Computed values

rhombohedral RuCu in R-3m was studied in DFT-PBEsol, where its formation energy equals 0.31 eV/atom.

Within DFT-PBE, the (111) surface of ceria (CeO2) in Fm-3m (9.3 Å film) is found to have a surface energy of 0.69 J/m2. When CeO2 (Fm-3m) is measured, the mean surface energy is 1.16 J/m² (surface enthalpy, anhydrous surface, averaged over facets, calorimetry on nanoparticles).

Within DFT-PBEsol, the orthorhombic Pb2SeTe(110) surface in Pmc21 (9.5 Å film) (remark: doubtful) is found to have a surface energy of 0.21 J/m2.

A (010)-oriented surface of orthorhombic hafnium silicate (HfSiO4) in Cmmm (6.6 Å film) was studied in MACE-MPA-0 (machine-learned potential), where its surface energy equals 0.90 J/m2.

Within rev-vdW-DF2, monoclinic BiSb3Se2Te4 in Pm (remark: doubtful: the gap is so narrow that the bands may be inverted) is found to have a hole mass (harmonic mean over directions) of 0.241 m_e.

Within PET-OMAD-S (machine-learned potential), the (100) surface of orthorhombic PtSi in Pnma (14.0 Å film) is found to have a surface energy of 1.62 J/m2.

Within MACE-MPA-0 (machine-learned potential), Cu3Ni in Pm-3m is found to have a volume of 11.7 Å³/atom.

Bi_{Ge} in monoclinic GeSi2N4 in Cc (1 in 4) was studied in SCAN (remark: doubtful: it includes the strain energy of another functional's geometry), where its substitution energy equals 5.16 eV.

the tetragonal Ti4CN(100) surface in I-4m2 (6.2 Å film) was studied in PET-MAD-S 1.6 (machine-learned potential), where its surface energy equals 2.22 J/m2.

Within DFT-PBE, the AlB2-type titanium diboride(11-20) surface in P6/mmm (7.5 Å film) is found to have a work function of 4.64 eV. In the lab, TiB2 (P6/mmm) shows a work function of 3.95 eV (Richardson constant A = 35 A/cm2/K2, thermionic emission).

Within DFT-PBEsol, the trigonal Ga3AsSb2(11-20) surface in P3m1 (8.5 Å film) is found to have an electron affinity of 4.02 eV.

Within DFT-PBE, cubic LiCd3 in Pm-3m is found to have a formation energy of -0.16 eV/atom.

The (110) surface of AlSb in F-43m (15.2 Å film) was studied in DFT-r2SCAN, where its electron affinity equals 4.32 eV. When it is measured, the electron affinity is 3.6 eV (single crystal, (110) face, 300 K).

Within DFT-PBEsol, the orthorhombic TiPdSi2(010) surface in Pmc21 (4.8 Å film) is found to have a mean distance to the nearest neighbour of 2.411 Å, a distance between the film's outermost nuclei of 3.965 Å and a shortest distance between two atoms of 2.350 Å.

Within DFT-HSE06, the rhombohedral In3GaN4(11-20) surface in R3m (6.9 Å film) is found to have a calculated band gap of 1.57 eV.

Within non-SCC DFTB+LJ (tight binding), a freestanding sheet of 3R-molybdenum disulfide (4 layers) is found to have a calculated band gap of 1.73 eV.

Within DFT (LDA), a (110) slab of aluminum arsenide (AlAs) (about 12 Å thick) is found to have a calculated smallest direct gap of 1.549 eV.

A (110)-oriented surface of cubic lithium (Li) in Im-3m (14.6 Å film) was studied in BLYP, where its calculated band gap equals 0.00 eV. Experiment gives bulk Li (bcc, Im-3m) a band gap of 0 eV (a metal, no gap).

A freestanding sheet of rhombohedral yttrium monochloride (YCl) in R-3m (2 layers) was studied in PBE+D3(BJ), where its work function equals 4.76 eV.

Ge_{As} (site 1 of 5) in trigonal In6As5Sb in P3m1 (1 in 15) was studied in DFT-PBEsol, where its substitution energy equals 1.04 eV.

the orthorhombic Ag3Sn(100) surface (7.3 Å film) was studied in PBE+D3, where its work function equals 4.41 eV.

Within r2SCAN+rVV10, beta-MoB in Cmcm (remark: doubtful: it includes the strain energy of another functional's geometry) is found to have a formation energy of -0.52 eV/atom. Experiment gives MoB (I41/amd) a formation enthalpy of -103.9 kJ/mol (powder, 298 K).

Within DFT-PBE, neutral C_{N} in rhombohedral Nb3CN2 in R32 (24-atom cell, from the pure elements) (remark: doubtful: it includes the strain energy of another functional's geometry) is found to have a formation energy of 2.18 eV.

Within DFT-PBEsol, B2 CoFe in Pm-3m is found to have a magnetic moment of 2.22 μB/atom. When it is measured, the saturation moment per atom is 2.35 μB (CuZn type, 0 K, ordered state).

Within RPBE, Au_{Ni} in C15 HfNi2 (1 in 16) is found to have a density of states within about 0.4 eV of the Fermi level of 0.777 states/eV per atom.

orthorhombic LaY2AlO6 in Cmc21 was studied in DFT-r2SCAN (remark: doubtful), where its hole mass (harmonic mean over directions) equals 2.036 m_e.

Within PET-OMAD-S (machine-learned potential), monoclinic Sb2AsS2 in C2/m is found to have a volume of 23.4 Å³/atom. When it is measured, the volume is 24.04 Å³/atom (diffraction).

P_{Se} (next to 3 Cd and 1 Zn) in trigonal CdZnSSe in P3m1 (1 in 8) was studied in DFT-HSE06, where its calculated widest gap near the Fermi level equals 1.308 eV and its calculated gap between filled and empty levels equals 0.000 eV. Experiment gives Cd0.5Zn0.5S0.5Se0.5 (wurtzite, P63mc) a band gap of 2.43 eV (film, 300 K, optical transmission).

the tetragonal MgPb(110) surface in P4/mmm (7.8 Å film) was studied in DFT (LDA), where its work function equals 4.15 eV.

Within DFT-PBEsol, the monoclinic GaAlAs2(010) surface in Cm (10.0 Å film) is found to have a calculated smallest direct gap of 1.576 eV.

Within PBEsol+D3, neutral V_{Ga} (site 2 of 4) in trigonal InGa4AlN6 in P3m1 (36-atom cell) is found to have a net spin moment of the cell of 3 μB and a largest spin moment on one atom of 0.624 μB.

Within DFT-PBE, the α-tin(110) surface (9.2 Å film, hydrogen-capped) is found to have an electron affinity of 3.90 eV.